compound	space group	system	theory	remark	result	expt.
tetragonal Mg2 Sr3 Zr3	P-4m2	neutral missing Mg atom (V_Mg) (8-fold site), 32-atom host supercell	PBE	-	density of states within about 0.4 eV of the Fermi level 1.451 states/eV per atom	-
sinoite (Si2N2O)	-	neutral missing O atom (V_O), 30-atom supercell, referenced to the pure elements	r2SCAN	doubtful: it includes the strain energy of another functional's geometry	defect formation energy 6.07 eV	-
MgCuAl2	Cmcm	(001) surface, 7.1 Å film	PBE	-	work function 3.93 eV	-
(11-20) trigonal C4 Cs1 Cu1 Ir1 Rb3 surface	P3m1	d_slab = 10.9 Å	PBEsol	-	mean distance to the nearest neighbour 2.082 Å; distance between the film's outermost nuclei 8.853 Å; shortest distance between two atoms 1.281 Å	-
trigonal In3 P1 Sb2	P3m1	Sn on the In site (Sn_In) (next to 1 P and 3 Sb), on 1 of 12 sublattice sites	PBE	-	lattice constant a 4.559 Å; lattice constant c 11.13 Å; mean distance from the doped site to its 4 nearest neighbours 2.796 Å; change in volume per atom 1.122 %	-
Cu4TiS4	I-42m	-	PBEsol	-	calculated band gap 1.40 eV	-
(010) orthorhombic Ag1 Se1 Tl1 surface	Pnma	d_slab = 7.0 Å	HSE06@PBE	-	calculated band gap 1.73 eV	-
orthorhombic C1 Si7	Amm2	neutral O at an interstitial site (O_i), 32-atom host supercell	PBEsol	-	density of states within about 0.4 eV of the Fermi level 0.118 states/eV per atom	-
(110) tetragonal In1 N3 Sc1 Y1 surface	I4mm	d_slab = 7.0 Å	r2SCAN+rVV10	-	electron affinity 2.62 eV	-
rhombohedral Ge1 Mg2 O12 Sn3 Zn2	R3	-	MACE-MPA-0 (machine-learned potential)	-	elastic Debye temperature 479.9 K	-
hexagonal Co1 Sn1 Th1	P-62m	Al on the Sn site (Al_Sn), on 1 of 9 sublattice sites	PBEsol	-	substitution energy 0.10 eV	-
monoclinic C2 Hf1 Sn1	Cm	-	PBEsol	-	calculated band gap 1.72 eV	-
In3AlGa2N6	Cm	-	GFN1-xTB (tight binding)	-	bulk modulus 86 GPa	-
(11-20) WC-type MoP surface	-	d_slab = 11.3 Å	PBE	-	work function 4.58 eV	-
(001) monoclinic HfO2 surface	P2_1/c	d_slab = 5.2 Å	PBEsol	-	electron affinity 2.89 eV	HfO2 (phase not stated): electron affinity 2.5 eV
CdZn4S4Se	R3m	-	PBEsol	without LO-TO splitting	top optical phonon 341 cm⁻¹	-
tetragonal SrZrO3	I4/mcm	-	PBEsol	-	static permittivity 50.0	SrZrO3 (orthorhombic perovskite, Pnma): static permittivity 32 (300 K, parallel-plate capacitance)
CuPt-ordered InGaSb2	R3m	(11-20) surface, 8.9 Å film	LDA	-	calculated smallest direct gap 0.906 eV	bulk Ga0.5In0.5Sb (alloy, F-43m): band gap 0.34 eV
tetragonal Ag1 Bi1 Br6 Rb2	P4/mmm	-	PBEsol	-	density 4.509 g/cm³; mean distance to the nearest neighbour 2.949 Å; lattice constant a 5.595 Å; lattice constant c 11.38 Å; mean distance from Rb to its 17 nearest neighbours 4.149 Å	-
monoclinic Ga5 In1 N6	Cm	-	PET-MAD-S 1.6 (machine-learned potential)	-	shear modulus (Hill average) 96.88 GPa; Young's modulus (Hill average) 246.4 GPa	-
KNaGeF6	F-43m	-	revPBE+D3(BJ)	doubtful: it includes the strain energy of another functional's geometry	energy of formation -2.63 eV per atom	-
2H-MoSe2	-	neutral Se self-interstitial (Se_i), 24-atom host supercell	LDA	doubtful	net spin moment of the cell 0.193 μB; largest spin moment on one atom 0.095 μB	-
gamma-InSe	R3m	sheet, 1 layer	PBE+D3(BJ)	-	ionization potential 5.99 eV	-
rhombohedral N2 Si1 Zn1	R3m	-	PET-OMAD-S (machine-learned potential)	-	shear modulus (Hill average) 91.38 GPa; Young's modulus (Hill average) 234.8 GPa; elastic constant C11 326.0 GPa; elastic constant C12 114.3 GPa; elastic constant C13 97.73 GPa; elastic constant C33 363.1 GPa	-